Q: What does HSE06 give for Fe<sub>Mn</sub> in orthorhombic Mg<sub>3</sub>MnO<sub>4</sub> in Cmmm, No. 65 (substituted fraction x = 1/8)?
A: The calculated largest gap near E<sub>F</sub> is 3.490 eV, the calculated HOMO-LUMO gap is 3.490 eV, the net spin magnetic moment per cell is 1 μ_B and the highest spin magnetic moment among all atomic sites is 4.394 μ_B.

Task: estimate the HSE06 result for the (11-20) surface of BaMgPdAl in R3m (8.9 Å film) (remark: doubtful: it includes the strain energy of another functional's geometry).
Answer: surface energy σ 0.7 J m-2

In experiments on VPd3 (I4/mmm), the shear modulus is 75.5 GPa (ultrasonic sound velocities at 10 MHz).
Task: estimate the MEAM (force field) result for L12 VPd<sub>3</sub>.
Answer: G<sub>VRH</sub> 64.38 GPa, Hill Young's modulus E<sub>H</sub> 176.1 GPa, C11 271.2 GPa, C12 196.4 GPa, C44 92.62 GPa and polycrystalline Poisson's ratio ν (Hill average) 0.367

Q: What does SevenNet-0 (machine-learned potential) give for the (10-10) face of trigonal Rb<sub>2</sub>PuCl<sub>6</sub> in P-3m1, No. 164 (18.8 Å thick film)?
A: The surface energy σ is 0.1 J m-2.